β-Cr2N: theory against experiment

### Volume
| source | value | notes |
|---|---|---|
| PET-OMAD-S (machine-learned potential) | 9.294 Å³/atom | calculated |
| DFT-PBE | 9.675 Å³/atom | calculated |
| DFT-HSE06 | 9.22 Å³/atom | calculated |
| OFR2 | 9.483 Å³/atom | calculated |
| SCAN+rVV10 | 9.459 Å³/atom | calculated |
| rMS-RPBEl | 9.578 Å³/atom | calculated |
| CHGNet 0.3.0 (machine-learned potential) | 9.575 Å³/atom | calculated |
| SevenNet-l3i5 (machine-learned potential) | 9.796 Å³/atom | calculated |
| r2SCAN-L | 9.605 Å³/atom | calculated |
| r2SCAN+rVV10 | 9.413 Å³/atom | calculated |
| DFT (LDA) | 9.152 Å³/atom | calculated |
| DFT-PBEsol | 9.34 Å³/atom | calculated |
| DFT-r2SCAN | 9.469 Å³/atom | calculated |
| MS-B86bl | 9.556 Å³/atom | calculated |
| experiment | 9.97 Å³/atom | diffraction |

### Lattice constant a
| source | value | notes |
|---|---|---|
| DFT-r2SCAN | 4.741 Å | calculated |
| DFT-PBEsol | 4.718 Å | calculated |
| experiment | 4.8 Å | N sites partially disordered |
| experiment | 4.752 Å | - |
| experiment | 4.759 Å | hexagonal |
| experiment | 4.81 Å | hexagonal |

### Band gap
| source | value | notes |
|---|---|---|
| LDA (VWN) | 0.00 eV | calculated |
| TASK | 0.00 eV | calculated |
| DFT-PBEsol | 0.00 eV | calculated |
| DFT-r2SCAN | 0.00 eV | calculated |
| SCAN+rVV10 | 0.00 eV | calculated |
| MS-B86bl | 0.00 eV | calculated |
| rSCAN | 0.00 eV | calculated |
| optB86b-vdW | 0.00 eV | calculated |
| HSE12s | 0.00 eV | calculated |
| PBEsol+DMFT | 0.00 eV | calculated |
| DFT-HSE06 | 0.00 eV | calculated |
| HISS | 0.00 eV | calculated |
| DFT (LDA) | 0.00 eV | calculated |
| DFT-PBE | 0.00 eV | calculated |
| experiment | 0 eV | metallic, no gap |